Simulation summary

When Ni2MoO6 in No. 162 is calculated with r2SCAN+U, the net magnetic moment is 0.2 μB per atom.
When pyrargyrite Ag3SbS3 in No. 161 is calculated with HSE06+D3, the formation energy is -0.2 eV per atom. Experimentally, it has a formation enthalpy of -141 kJ/mol (powder, 298 K, EMF with solid electrolyte).
We ran r2SCAN on Na2CdGe in P63/mmc and found that its volume is 26 Å³ per atom.
We ran r2SCAN+U on Ni2O3 in No. 12 and found that its density is 5.74 g/cm³ and its states at Fermi level is 0.035 per eV per atom. As measured, Ni2O3 (phase not stated) has a density of 4.83 g/cm³.
We ran PBE on HfVGe in I4/mmm and found that its theoretical band gap is 0.0 eV.
When NaLiSe in No. 62 is calculated with r2SCAN+rVV10, the volume is 19 Å³ per atom.
We ran r2SCAN+rVV10 on Li2PdO2 in No. 71 and found that its shear modulus is 49 GPa and its Young's modulus is 127 GPa.
When TlBeCl3 in No. 62 is calculated with HSE06, the theoretical least direct gap is 3.66 eV.
We ran r2SCAN on chalcopyrite ZnSnAs2 in I-42d and found that its formation energy is -0.3 eV per atom. When it is measured, the formation enthalpy is -58.6 kJ/mol.
When ScSn2NbO6 in No. 163 is calculated with r2SCAN+rVV10, the theoretical band gap is 1.6 eV.
We ran r2SCAN on KLuMo2O8 in No. 164 and found that its volume is 18 Å³ per atom. In the lab, KLuMo2O8 (Pbcn) shows a volume of 14.95 Å³/atom (100 K, diffraction).
We ran the RPA on formation and cohesion (on PBEsol's orbitals) on rock salt ScAs and found that its cohesive energy by the RPA is 4.69 eV per atom. Measurements on ScAs (Fm-3m) find a cohesive energy of 227 kcal/mol (six-coordinate structure).
When SrZnV2O7 in No. 14 is calculated with r2SCAN, the volume is 13 Å³ per atom.
When SrZrN2 in No. 122 is calculated with HSE06, the theoretical band gap is 3.2 eV.
When MgPdP in No. 62 is calculated with r2SCAN, the net magnetic moment is 0.0 μB per atom.
We ran r2SCAN+U on KNaNi2F6 in No. 225 and found that its volume is 13 Å³ per atom.
When RbTl4F5 in No. 146 is calculated with PBE0, the theoretical band gap is 5.3 eV.
When MnB2O4 in No. 40 is calculated with r2SCAN+U, the density is 3.95 g/cm³.
We ran r2SCAN on Mn2SnBi2 in No. 72 and found that its largest atomic moment is 4.00 μB, its magnetisation is 0.70 T, its size of the spin polarisation at Fermi level is 26 % and its lead of parallel spins over the best other order is 46.8 meV per magnetic atom.
When Eu2Pd5Au in P4/mmm is calculated with r2SCAN, the density is 11.74 g/cm³, the energy above competing phases is 41 meV/atom, the cohesive energy is 4.15 eV/atom and the states at Fermi level is 1.38 per eV per atom.
We ran PBE on Pu3Ru2Pb in No. 123 and found that its formation energy is -0.2 eV per atom.
We ran r2SCAN+rVV10 on Na2CuAuBr6 in P1 and found that its formation energy is -0.8 eV per atom.
We ran r2SCAN+rVV10 on Nd(OH)3·2H2O in No. 62 (remark: 4f moments left out) and found that its net magnetic moment is 0.0 μB per atom.
When GdCl3 in No. 194 is calculated with HSE06, the theoretical least direct gap is 4.60 eV.
When MgSeO3 in No. 62 is calculated with r2SCAN, the volume is 11 Å³ per atom.
We ran r2SCAN+rVV10 on CrNbO4 in No. 30 and found that its energy above competing phases is 9 meV/atom.
We ran PBE on NaMnCrCl6 in No. 163 and found that its volume is 22 Å³ per atom.
We ran r2SCAN on Ta6Ni8Os8Be7 in No. 225 and found that its net magnetic moment is 0.0 μB per atom.
We ran r2SCAN on ScHf3N5 in Cm and found that its net magnetic moment is 0.0 μB per atom.
We ran PBE on Sr3Au2As2 in No. 71 (spin polarisation off) and found that its density is 6.88 g/cm³, its cohesive energy is 3.33 eV/atom and its states at Fermi level is 0.22 per eV per atom.
When BaMn2N2 in No. 139 (transition: Néel) is calculated with r2SCAN linear response, Monte Carlo, the Néel temperature by linear response is 1070 K.
When spinel CoCr2O4 in Fd-3m is calculated with r2SCAN+U, the volume is 10 Å³ per atom. Experimentally, it has a volume of 10.34 Å³/atom (diffraction).